With r2SCAN, we obtain for PtPd2Zn (Pmmm) (on the lattice of PtPd2Al) a density of states within about 0.4 eV of the Fermi level of 0.789 states/eV per atom.
Calculations on Al6C3Te2S (C2) with LDA (remark: doubtful: it includes the strain energy of another functional's geometry) yield a formation energy of -0.19 eV per atom.
With PET-MAD-S 1.6 (machine-learned potential), we obtain for Ba3O9Sn2Ti (P-3m1, #164) a volume of 13.7 Å³ per atom.
With r2SCAN, we obtain for Na2CdCl4 (Cmmm) a static dielectric constant of 5.4.
With r2SCAN, we obtain for Be4CdS5 (I-4m2, #119) (remark: doubtful) a hole mass (harmonic mean over directions) of 0.657 m_e.
With r2SCAN, we obtain for CaPb4S2Se3 (Cm, #8) (remark: doubtful) a hole mass (harmonic mean over directions) of 0.335 m_e.
Calculations on YScGe (P4/nmm) with r²SCAN+SOC yield a density of states within about 0.2 eV of the Fermi level of 0.722 states/eV per atom.
With PBEsol, we obtain for As5GaSb4 (Cm, #8) a lowest optical phonon at the zone centre (negative if imaginary) of 21.82 cm⁻¹.
Calculations on CHf2O (P4/nmm, #129) with r2SCAN yield a density of 13.19 g/cm³, a mean distance to the nearest neighbour of 2.243 Å, a lattice constant a of 3.241 Å, a lattice constant c of 9.227 Å and a mean distance from the O site to its 6 nearest neighbours of 2.313 Å.
Calculations on AlHNaSb (P6_3mc, #186) with PET-OMat-S (machine-learned potential) yield a volume of 22.8 Å³ per atom.
With r2SCAN, we obtain for N2RuTiV2 (Imm2, #44) a resistivity at 300 K of 83.8 μΩ cm.
With HSE06, we obtain for Ca4CdSe6Sr (C2/m, #12) a calculated band gap of 2.92 eV.
Calculations on L10 CoPt (P4/mmm) (+2.4% uniaxial strain along [110]) with HSE06 yield a calculated band gap of 0.00 eV. Experimentally, unstrained CoPt (phase not stated) has a band gap of 0 eV (metallic, no gap).
Calculations on CuSnBi (F-43m) with LDA yield a lowest optical phonon at the zone centre (negative if imaginary) of 86.08 cm⁻¹.
With HSE06, we obtain for O3SrZr (Imma, #74) a calculated band gap of 5.16 eV.
With Stillinger-Weber (force field), we obtain for ordered ZnS0.25Te0.75 (Pmm2, #25) a volume of 26.1 Å³ per atom.
With r2SCAN, we obtain for ordered Mg0.5Hg0.5Se (P3m1, #156) a volume of 27.9 Å³ per atom.
Calculations on Lu2AlSn3O6 (C2/m) with PBEsol yield a density of 7.691 g/cm³, a mean distance to the nearest neighbour of 2.089 Å, a lattice constant a of 5.575 Å, a lattice constant b of 9.655 Å, a lattice constant c of 6.910 Å and a β of the conventional cell of 105.8 °.
Calculations on CaIn4Zn2 (I4/mmm, #139) with r²SCAN+SOC yield a volume of 23.5 Å³ per atom.
Calculations on BiF6K2Li (R-3, #148) with r2SCAN yield a calculated band gap of 5.30 eV.
With BEEF-vdW, we obtain for GaNbO4 (F-43m, #216) a lowest optical phonon at the zone centre (negative if imaginary) of -31.13 cm⁻¹.
Calculations on BeZnSe2 (R3m) (+1% uniaxial strain along [0001]) with HSE06 yield a calculated band gap of 3.33 eV.
With LDA, we obtain for Al2B3N5 (I-4m2, #119) (8 GPa) a volume of 7.2 Å³ per atom.
With optPBE-vdW, we obtain for hcp Cd (P6_3/mmc, #194) (remark: without LO-TO splitting) a highest zone-center phonon frequency of 90 cm⁻¹.
Calculations on Cd4Hg2SSe2Te3 (C2, #5) with HSE06 yield a mean distance from Te to its 4 nearest neighbours of 2.820 Å and a mean distance from S to its 4 nearest neighbours of 2.592 Å.
With PET-OMat-S (machine-learned potential), we obtain for AuSn2 (R-3m, #166) a volume of 26.1 Å³ per atom. Experimentally, AuSn2 (Pbca) has a volume of 23.88 Å³/atom (diffraction).
Calculations on Al2Ga5P3Sb4 (R3m, #160) (1.5 GPa) with r2SCAN yield a calculated band gap of 0.00 eV.
Calculations on PtY (Cmcm, #63) with SG4 yield a density of states within about 0.2 eV of the Fermi level of 0.688 states/eV per atom, a mean Fermi velocity of 4.701 10⁵ m/s, a Drude plasma energy (mean over directions) of 4.965 eV and a resistivity times mean free path, ρλ (mean over directions) of 11.47 10⁻¹⁶ Ω m².
Calculations on AlGaTe5 (I-4) with r²SCAN+D4 yield a mean electron effective mass of 0.43 electron masses.
Calculations on Heusler Co2MnSn (ε_biax = +3% in the (001) plane) with PET-OMat-S (machine-learned potential) yield a volume of 13.8 Å³ per atom. Experiment gives unstrained Co2MnSn (Fm-3m) a volume of 13.57 Å³/atom (diffraction).
With r2SCAN, we obtain for N3Sn2Y (P-3m1, #164) a density of 7.073 g/cm³, a mean distance to the nearest neighbour of 2.416 Å, a lattice constant a of 3.451 Å, a lattice constant c of 8.385 Å and a mean distance from the Sn site to its 6 nearest neighbours of 2.448 Å.
Calculations on C4HfSi3 (P-4m2, #115) with SCAN yield a calculated smallest direct gap of 1.224 eV.